- GaAs (gallium monoarsenide) (P6_3/mmc): GFN1-xTB (tight binding) V/N 20 Å³ per atom; vs experimental value: GaAs (F-43m): volume 22.59 Å³/atom (diffraction)
- InGa2Al3Sb6 (P3m1), biaxial ε_∥ = +2%, (11-20) plane: LDA V/N 30 Å³ per atom
- InAl2N3 (P-3m1): PBEsol V/N 10 Å³ per atom
- ZrCu2Si2 (Fmmm): PBEsol (remark: doubtful: it relaxed to a cell whose proportions differ from the given one's by over 8%) V/N 14 Å³ per atom
- ScAgSe2 (C2/m): PBEsol (remark: doubtful: it relaxed to a cell whose proportions differ from the given one's by over 8%) V/N 21 Å³ per atom
- Hf2ZrPtSe7Te (Pm): rVV10 V/N 26 Å³ per atom
- TiZrTaSe6 (P3m1), -0.75% biaxial strain in the (0001) plane: rVV10 V/N 23 Å³ per atom
- VNbC (R3m): optB88-vdW V/N 13 Å³ per atom